Simulation summary

HfNiSi3 (Cmmm) by PBEsol -> mean atomic volume 14.6 Å³/atom
Zr3O (P6_322), -1.5% (11-20) biaxial strain by r2SCAN -> mean atomic volume 17.7 Å³/atom [expt.: unstrained Zr3O (R-3c): volume = 17.83 Å³/atom (diffraction)]
CI4 (I-42m), -0.8% strain applied along the [110] axis by r2SCAN+D3(BJ) -> mean atomic volume 37.2 Å³/atom
TaWIrNi5 (Amm2) by PET-OMat-S (machine-learned potential) -> mean atomic volume 12.6 Å³/atom
C22H18N4O6S2 (P21/c) by r2SCAN+D3(BJ) -> mean atomic volume 9.7 Å³/atom [expt.: volume = 9.99 Å³/atom (123 K, diffraction)]
CrMoP8 (C2) by r2SCAN -> mean atomic volume 15.6 Å³/atom
Ca2LaPt2PdGa3 (Amm2), P = 3 GPa by HSE06 -> mean atomic volume 20.0 Å³/atom
CdBe3Se2Te2 (R3m) by MACE-MPA-0 (machine-learned potential) -> mean atomic volume 23.2 Å³/atom
MgPdPtGe2 (I-4m2) by HSE06 -> mean atomic volume 18.0 Å³/atom
NaZn2AlSe4 (I-42m) by SG4 -> mean atomic volume 24.3 Å³/atom
Pr2O2S (P-3m1), +1.5% (11-20) biaxial strain by PBEsol -> mean atomic volume 17.8 Å³/atom
HgMg2S2Se (P3m1) by MACE-MPA-0 (machine-learned potential) -> mean atomic volume 25.8 Å³/atom